Calculated properties

crystal & symmetry & case & method & remark & result & measured \\
\hline
orthorhombic CrZrTaC$_{3}$ & #44 & - & DFT (PBEsol) & - & magnetic moment per atom 0.32 μB/atom & - \\
tetragonal MnRh$_{2}$Al & #123 & - & PBEsol+DMFT & - & maximum dynamically screened moment of a d shell in the paramagnetic state 3.782 Bohr magnetons; instantaneous d-shell moment (maximum over sites) 3.914 Bohr magnetons & - \\
InB$_{3}$N$_{2}$P$_{2}$ & - & two-dimensional (2D) nanosheet & GW (G0W0 from r²SCAN) & - & calculated bandgap energy 2.32 eV & - \\
tetragonal dihafnium nitride & #141 & +2.4% axial strain in the [110] direction & r2SCAN meta-GGA & - & average volume per atom 15.6 A^3/atom & - \\
triclinic copper(II) tungstate & - & +1.2% (001) biaxial strain & MS-PBEl & - & calculated bandgap energy 0.00 eV & unstrained CuWO4 (triclinic, wolframite-related, P-1): band gap = 2.3 eV (300 K, optical absorption) \\
Pt2Ni3 & I4/mmm & - & SevenNet-0 (machine-learned potential) & - & elastic stiffness c44 106.8 GPa; polycrystalline Poisson's ratio ν (Hill average) 0.375; longitudinal sound speed in the polycrystalline material 4.640 km s⁻¹; v$_{t}$ (polycrystal) 2.073 km s⁻¹; Debye temperature derived from elastic moduli 298.5 K & - \\
orthorhombic Eu$_{2}$MgZnAl$_{6}$ & #21 & +1.5% (100) biaxial strain & PET-OMat-S (machine-learned potential) & - & average volume per atom 22.1 A^3/atom & - \\
trigonal PbCdZnSe$_{3}$ & #156 & - & HSE06 hybrid DFT & - & calculated bandgap energy 1.72 eV & - \\
tetragonal In$_{4}$GaN$_{5}$ & #82 & - & vdW-DF-C09 & - & average volume per atom 15.0 A^3/atom & - \\
rhombohedral TaMoS$_{2}$Se$_{2}$ & #160 & - & optB88-vdW & doubtful: it includes the strain energy of another functional's geometry & E$_{form}$ -1.01 eV atom⁻¹ & - \\
monoclinic Mg$_{4}$CdZnS$_{6}$ & #10 & under 4 GPa pressure & optB86b-vdW & - & calculated bandgap energy 1.47 eV & - \\
monoclinic LaNiAl & #12 & - & HSE06 hybrid DFT & - & calculated bandgap energy 0.00 eV & LaNiAl (phase not stated): band gap = 0 eV (a metal, no gap) \\
rhombohedral Ta$_{2}$Co$_{3}$Cu & #166 & - & HSE06 hybrid DFT & - & elastic stiffness c33 460.8 GPa; elastic stiffness c44 107.7 GPa; polycrystalline Poisson's ratio ν (Hill average) 0.282; longitudinal sound speed in the polycrystalline material 5.581 km s⁻¹; v$_{t}$ (polycrystal) 3.073 km s⁻¹; Debye temperature derived from elastic moduli 438.3 K & - \\
Tl3Ga3Se4Te2 & - & sheet & PBE0@PBE & doubtful & ionization energy 5.87 eV & - \\
orthorhombic Pt$_{5}$Au & #65 & - & EAM (force field) & - & average volume per atom 15.4 A^3/atom & - \\
TaHf2Cr4Mo & Pmmm & on the lattice of TaNb2Cr4Mo & r2SCAN meta-GGA & - & Debye temperature derived from elastic moduli 256.2 K & - \\
cubic MgVF$_{6}$ & #225 & - & DFT (PBEsol) & - & E$_{form}$ -3.12 eV atom⁻¹ & - \\
rhombohedral Sc$_{2}$AsPO$_{6}$ & #160 & - & HSE06 hybrid DFT & - & calculated bandgap energy 4.96 eV & - \\
monoclinic NbSnSSe$_{3}$ & #8 & - & rev-vdW-DF2 & - & E$_{form}$ -0.61 eV atom⁻¹ & - \\
A15 Mo3Pt & Pm-3n & at 20 GPa & r2SCAN meta-GGA & - & unit cell dimension a 4.888 Å; theoretical density 13.73 g cm⁻³; mean nearest-neighbour distance 2.516 Å; shortest Pt nearest-neighbour distance 2.733 Å; distance from platinum to the furthest atom in its first coordination sphere 2.733 Å; relative volume variation -6.000 % & Mo3Pt (A15, Pm-3n) at ambient pressure: a = 4.989 Å \\
orthorhombic Li$_{2}$BaPH & #63 & - & SevenNet-0 (machine-learned potential) & - & lowest Γ-point phonon frequency excluding acoustic modes (imaginary reported as negative) 55.66 1/cm & - \\
hexagonal Cs$_{2}$Zn$_{2}$SbP & #187 & P$\bar{6}$m2 site ordering, fraction of unlike pairs = 50% & r2SCAN meta-GGA & - & theoretical density 4.687 g cm⁻³; mean nearest-neighbour distance 2.892 Å; unit cell dimension a 8.675 Å; unit cell dimension c 11.94 Å & - \\
tetragonal Ru$_{2}$CoPt$_{4}$Cu & #123 & biaxially strained by -1.5% in the (001) plane, cell otherwise fixed & DFT (PBEsol) & - & density of states within about 0.2 eV of the Fermi energy 1.148 states/eV per atom; electron spin polarization in an energy window around E$_{F}$ -5.46 %; maximum local spin moment 1.750 Bohr magnetons; magnetocrystalline anisotropy energy density (positive for an easy axis) -1.913 MJ/m³; orbital contribution to the magnetic moment of the most magnetic element 0.035 Bohr magnetons; strain-induced change in total energy 12.79 meV/atom & - \\
BaMgZn2 & R3m & -2% uniaxial strain along [0001] & r2SCAN meta-GGA & - & average strain perpendicular to the loading direction 0.317 % & - \\
trigonal Ti$_{3}$STe$_{5}$ & #156 & - & rev-vdW-DF2 & - & average volume per atom 25.3 A^3/atom & - \\
tetragonal EuAgTeF & #129 & in the EuAgSeF lattice & DFT (PBEsol) & - & magnetic moment per atom 1.75 μB/atom & - \\
C5H10N2O7P2 & P-1 & at 4 GPa & HSE06+D3 & - & distance from carbon to the furthest atom in its first coordination sphere 1.527 Å; relative volume variation -10.50 % & - \\
Ir3AgCu2 & P3m1 & -0.5% biaxial strain in the (10-10) plane & MACE-MPA-0 (machine-learned potential) & - & strain-induced change in total energy 0.780 meV/atom; average of the two in-plane principal stresses (tension taken as positive) -1.778 GPa & - \\
orthorhombic RhIn$_{3}$ & #62 & - & MACE-MPA-0 (machine-learned potential) & - & Debye temperature derived from elastic moduli 224.0 K & - \\
NdIrSb & I41md & - & HSE06 hybrid DFT & - & calculated bandgap energy 0.00 eV & - \\
orthorhombic TiAl$_{3}$Cu$_{12}$ & #42 & uniaxially strained by +1% along [100], zero transverse strain & PET-OMAD-S (machine-learned potential) & - & strain-induced change in total energy 0.911 meV/atom; uniaxial tensile stress (negative in compression) 2.391 GPa & - \\
rhombohedral cadmium metastannate & #167 & -1% (0001) biaxial strain & DFT (PBEsol) & - & median ħω of optical transitions 7.530 eV; strain-induced change in total energy 2.847 meV/atom; average of the two in-plane principal stresses (tension taken as positive) -3.520 GPa & - \\